Simulation summary

PBE+D3(BJ) gives kesterite-type MgCu₂SnS₄ a calculated E_g (direct) of 0.515 eV. Experiment gives MgCu2SnS4 (I-4) a band gap of 1.55 eV (film, optical absorption).

PBEsol0 predicts that trigonal YAl₂N₃ (yttrium aluminum nitride) (P3m1) has a calculated E_g (direct) of 4.504 eV.